DFT results

## caesium hexafluorozirconate (Cs$_{2}$ZrF$_{6}$) in No. 164
DFT-PBE results
volume: 21 Å³ per atom
measured: volume 19.81 Å³/atom (diffraction)

## orthorhombic iridium monosilicide
DFT-PBEsol results
volume: 14 Å³ per atom
measured: volume 13.99 Å³/atom (diffraction)

## MgCdTe2 in I-42d
MACE-MPA-0 (machine-learned potential) results
volume: 36 Å³ per atom

## ilmenite NiTiO3 in R-3
PET-OMat-S (machine-learned potential) results
remark: not the ground state
volume: 10 Å³ per atom
measured: volume 10.11 Å³/atom (diffraction)

## Hg$_{2}$MgTe$_{3}$ in No. 119
DFT (r2SCAN) results
volume: 35 Å³ per atom

## ordered In$_{0.6}$Al$_{0.4}$P in No. 160
PET-OMAD-S (machine-learned potential) results
volume: 23 Å³ per atom

## PdNiGaAs in Pmn21
DFT-PBEsol results
volume: 15 Å³ per atom

## NaCsF$_{3}$ in No. 221
PET-MAD-S 1.6 (machine-learned potential) results
volume: 18 Å³ per atom

## ordered AgAl$_{0.75}$Ga$_{0.25}$O$_{2}$ in No. 166
SevenNet-l3i5 (machine-learned potential) results
volume: 12 Å³ per atom

## La$_{2}$AsN in No. 123
DFT-PBE results
volume: 25 Å³ per atom

## TiWO$_{4}$ in No. 44
DFT-PBE results
volume: 18 Å³ per atom

## Ta2O5 in Cmmm
DFT (LDA) results
volume: 14 Å³ per atom
measured: Ta2O5 (Pmmm): volume 12.73 Å³/atom (diffraction)

## ZnPtY$_{2}$ in No. 123
DFT (r2SCAN) results
volume: 22 Å³ per atom

## magnesium zirconium trioxide (MgZrO$_{3}$) in No. 148
DFT (LDA) results
volume: 11 Å³ per atom

## SrKCO$_{3}$F in No. 187
DFT (r2SCAN) results
volume: 16 Å³ per atom
measured: volume 16.07 Å³/atom (293 K, diffraction)

## ordered PtS$_{0.5}$Se$_{1.5}$ in No. 10
PBE+D3(BJ) results
volume: 19 Å³ per atom